InGaO3 (Cmc21) by SevenNet-0+D3(BJ) (machine-learned potential) => formation energy -1.76 eV/atom
HfZrAuZn (P4mm) by PET-OMat-S (machine-learned potential) => formation energy -0.35 eV/atom
HfNi4Au (F-43m) by r2SCAN-L => formation energy -0.42 eV/atom
V3MoS5Se3 (P3m1) by optB86b-vdW (remark: doubtful: it includes the strain energy of another functional's geometry) => formation energy -0.93 eV/atom
CsKAu2F8 (Imm2) by r²SCAN => formation energy -1.94 eV/atom
TiRhPtIn (I-4m2) by PET-OMat-S (machine-learned potential) => formation energy -0.69 eV/atom
VFeCoSn (F-43m) by AM05 => formation energy -0.12 eV/atom
Tl2SnTe (I-42d) by r²SCAN => formation energy 0.00 eV/atom
CS2 (Pa-3) by vdW-DF2 => formation energy -0.04 eV/atom
Sr2Ca2Mg2P2BiSb (Cm) by LDA => formation energy -1.02 eV/atom
Y4CSeS2 (P2/m) by LDA (remark: doubtful: it includes the strain energy of another functional's geometry) => formation energy -1.76 eV/atom
BaSrZnTeO6 (F-43m) by HSE => formation energy -2.03 eV/atom
Hf2B (R-3m) by HSE => formation energy -0.51 eV/atom
Ga6P3Sb2As (Cm) by PET-MAD-S 1.6 (machine-learned potential) => formation energy -0.36 eV/atom
V3Cu (Cmmm) by HSE (remark: doubtful: it includes the strain energy of another functional's geometry) => formation energy 0.02 eV/atom
Rb2AcYSe4 (P2/m) by AM05+SOC (remark: doubtful: it includes the strain energy of another functional's geometry) => formation energy -1.71 eV/atom
Co2Ge2Si (P-3m1) by r2SCAN-L => formation energy -0.07 eV/atom
CaMgC3 (Pmn21) by GGA-PBEsol => formation energy 0.04 eV/atom
Na2SrSnI6 (R3) by GGA-PBEsol => formation energy -1.33 eV/atom
CaLa2SbN (P4/mmm) by r2SCAN+SOC => formation energy -1.21 eV/atom
In3Al2Sb5 (I-4m2) by r²SCAN => formation energy -0.24 eV/atom
Zr4CN3 (Pmmm) by r²SCAN => formation energy -1.80 eV/atom
K2TeBr4I2 (I4/m) by rSCAN (remark: doubtful: it includes the strain energy of another functional's geometry) => formation energy -1.16 eV/atom
Ti3MoAl2 (P4/mmm) by GGA-PBEsol => formation energy -0.35 eV/atom
CaBe3 (P63/mmc) by GGA-PBEsol => formation energy 0.24 eV/atom
Mg2Pt (I4/mcm) by BEEF-vdW => formation energy -0.67 eV/atom [measured: formation enthalpy = -195.6 kJ/mol (powder, 298 K, solution calorimetry in tin)]
Ca2YS3 (P-3m1) by PET-OMat-S (machine-learned potential) => formation energy -2.10 eV/atom
Fe5In (P-3m1) by optB88-vdW => formation energy 0.12 eV/atom
Ge2SSeTe2 (P3m1) by HSE (remark: doubtful: it includes the strain energy of another functional's geometry) => formation energy 0.11 eV/atom
CsYSe2 (R3m) by PET-OMat-S (machine-learned potential) => formation energy -1.73 eV/atom
GaB2N2Sb (P3m1) by rVV10 => formation energy 0.18 eV/atom
Zr4CdSiC2 (P-6m2) by r²SCAN => formation energy -0.77 eV/atom